Formula, Symmetry, System, lab value, Theory, Remark, Result
BaSrTi2O6 (BST 50/50), P4mm, -, -, DFT (PBEsol), -, cell parameter a 3.936 Å; length of lattice vector c 7.933 Å; density 5.630 g/cm³; mean nearest-neighbour (NN) spacing 2.087 Å; distance from strontium to the closest atom in its first coordination shell 2.699 Å; largest Sr–ligand distance in the first coordination shell 2.799 Å
HfZr2TiO8, C222, +2.4% isotropic strain within the (001) plane, -, DFT (PBEsol), -, largest O–ligand distance in the first coordination shell 2.190 Å; relative change in the (001) interplanar spacing -2.970 %
w-boron nitride, -, -, "BN (hexagonal (layered), P63/mmc): smallest direct gap = 6.42 eV (film, 300 K, photocurrent excitation spectroscopy)", DFT-LDA, -, calculated direct band gap 8.274 eV
Ti2AlN, P63/mmc, +0.5% isotropic strain within the (10-10) plane, "unstrained Ti2AlN (Cr2AlC type, P63/mmc): c = 13.61 Å; unstrained Ti2AlN (H phase, P63/mmc): density = 4.29 g/cm³ (from X-ray lattice parameters)", DFT (PBEsol), -, length of lattice vector c 13.60 Å; density 4.377 g/cm³; mean nearest-neighbour (NN) spacing 2.252 Å; distance from nitrogen to the closest atom in its first coordination shell 2.061 Å; largest N–ligand distance in the first coordination shell 2.067 Å; relative change in the (10-10) interplanar spacing -0.250 %
SrBaRu2O6, P4/mmm, -1.5% biaxial strain in the (001) plane, -, DFT (PBEsol), -, cell parameter a 3.888 Å; length of lattice vector c 7.985 Å; density 7.197 g/cm³; mean nearest-neighbour (NN) spacing 2.115 Å; distance from strontium to the closest atom in its first coordination shell 2.741 Å; largest Sr–ligand distance in the first coordination shell 2.749 Å
HfSiTe (hafnium silicon telluride), -, two-dimensional crystal, -, WC, doubtful, density of states within about 0.2 eV of the Fermi energy 0.315 states/eV per atom
LiGaTe2 (lithium gallium ditelluride), R3m, -, -, DFT (PBEsol), -, ΔH_f -0.49 eV/atom
TlGa3AlP5, R3m, -, -, r2SCAN meta-GGA, -, ΔH_f -0.39 eV/atom
CuCoAl2, Fm-3m, -, -, DFT (PBEsol), without LO-TO splitting, ω_max(Γ) 331 1/cm
CoIrCl6, -, "two-dimensional crystal, under an in-plane biaxial strain of +2.25%", -, HSE03, -, electron affinity (EA) 5.23 eV
VGa3, Pm-3n, -, -, DFT (PBEsol), not the ground state; doubtful, cell parameter a 5.004 Å; mean nearest-neighbour (NN) spacing 2.576 Å; distance from gallium to the closest atom in its first coordination shell 2.502 Å; largest Ga–ligand distance in the first coordination shell 3.065 Å
buetschliite (K2CaC2O6), -, -, -, HSE06@PBE, -, calculated direct band gap 6.501 eV